DFT-PBE gives Er9Fe10Ge10 (Immm) an average volume per atom of 17 Å³/atom.
MACE-MPA-0 (machine-learned potential) predicts that IrCo (R-3m) (uniaxial [0001] strain of -2.4%) has an average volume per atom of 13 Å³/atom.
PBE+D3 predicts that zircon-type lutetium orthophosphate (I41/amd) (at 5 GPa) has an average volume per atom of 11 Å³/atom. In experiments on LuPO4 (I41/amd) at ambient pressure, the volume is 11.44 Å³/atom (298 K, diffraction).
DFT-PBEsol predicts that NiAs-type chromium(II) telluride (uniaxial [11-20] strain of +2%) has an average volume per atom of 21 Å³/atom. Experiment gives unstrained CrTe (P63/mmc) a volume of 21.31 Å³/atom (diffraction).
PET-OMat-S (machine-learned potential) predicts that strontium zirconium oxide (SrZrO3) (Pnma) has an average volume per atom of 14 Å³/atom. Experimentally, SrZrO3 (Pnma) has a volume of 13.79 Å³/atom (diffraction).
MS2 predicts that PbSnTe2 (R-3m) has an average volume per atom of 32 Å³/atom.
PBE+D3(BJ) gives LiAlSi2N4 (I-4) an average volume per atom of 10 Å³/atom.
r2SCAN+rVV10 predicts that ZrWSi2 (Pmmm) (at 3 GPa) has an average volume per atom of 16 Å³/atom.
MACE-MPA-0 (machine-learned potential) gives CoNiGeSi (P21/m) (uniaxial [001] strain of +2.25%) an average volume per atom of 13 Å³/atom.
DFT (LDA) predicts that Si3Ge2Sn (P3m1) (+0.75% uniaxial strain along [1-100]) has an average volume per atom of 22 Å³/atom.
DFT-PBE predicts that delta′-Ti2N (I41/amd) (+3% biaxial strain in the (001) plane) has an average volume per atom of 13 Å³/atom. As measured, unstrained Ti2N (I41/amd) has a volume of 12.58 Å³/atom (diffraction).
DFT-PBEsol gives TaNbO5 (I4mm) an average volume per atom of 19 Å³/atom.
DFT-PBEsol predicts that Li4ZrO4 (Cmcm) has an average volume per atom of 11 Å³/atom.
PET-OMat-S (machine-learned potential) predicts that Y2Ni2BiSb (R3m) ((0001) plane strained biaxially by -1.5%) has an average volume per atom of 22 Å³/atom.
PBE+U gives Li4MnB2O6 (Pnnm) an average volume per atom of 10 Å³/atom.
DFT-r2SCAN predicts that AlZn (P4/mmm) has an average volume per atom of 16 Å³/atom.
SevenNet-l3i5 (machine-learned potential) predicts that TiIrSi (Pnma) has an average volume per atom of 15 Å³/atom.
SevenNet-l3i5 (machine-learned potential) predicts that antifluorite dilithium selenide (Fm-3m) ((110) plane strained biaxially by +1%) has an average volume per atom of 19 Å³/atom. Measurements on unstrained Li2Se (Fm-3m) find a volume of 18.05 Å³/atom (diffraction).
DFT-PBEsol gives NaCl-type yttrium monoantimonide an average volume per atom of 29 Å³/atom. When it is measured, the volume is 29.28 Å³/atom (diffraction).
PBE+D3(BJ) gives WReS3Se (P3m1) an average volume per atom of 18 Å³/atom.
DFT (LDA) predicts that ordered W0.5Mo0.5S2 (P-6m2) has an average volume per atom of 17 Å³/atom.
SCAN predicts that In5YN6 (P31m) has an average volume per atom of 16 Å³/atom.
MACE-MPA-0 (machine-learned potential) predicts that Ga5Al2SbAs6 (R3m) has an average volume per atom of 24 Å³/atom.
DFT-PBEsol predicts that A15 Ta3Au ((001) plane strained biaxially by -0.75%) has an average volume per atom of 17 Å³/atom. In experiments on unstrained Ta3Au (Pm-3n), the volume is 17.78 Å³/atom (diffraction).
DFT-PBE gives cubic strontium titanium oxide (Pm-3m) ((001) plane strained biaxially by +0.5%) an average volume per atom of 12 Å³/atom. Experiment gives unstrained SrTiO3 (Pm-3m) a volume of 11.91 Å³/atom (diffraction).
DFT-PBEsol predicts that ZrMoGeSi3 (Amm2) (uniaxial [100] strain of -0.75%) has an average volume per atom of 15 Å³/atom.
PET-OMAD-S (machine-learned potential) gives rutile germanium oxide (P42/mnm) ((001) plane strained biaxially by +3%) an average volume per atom of 10 Å³/atom. When unstrained GeO2 (P42/mnm) is measured, the volume is 9.26 Å³/atom (diffraction).
DFT-PBEsol predicts that KLaHfNbO6 (F-43m) (at 2.5 GPa) has an average volume per atom of 13 Å³/atom.
DFT-PBE predicts that triiron aluminide (Fe3Al) (Pm-3m) (at 12 GPa) has an average volume per atom of 11 Å³/atom.
rigid-ion Morse (force field) gives ordered Mg0.75Zn0.25O (Imm2) (uniaxial [100] strain of +1%) an average volume per atom of 11 Å³/atom.
DFT-PBE gives MgBeTe4 (P21/c) an average volume per atom of 26 Å³/atom.
PET-OMAD-S (machine-learned potential) gives IrAl3 (R-3m) (uniaxial [1-100] strain of -0.8%) an average volume per atom of 15 Å³/atom.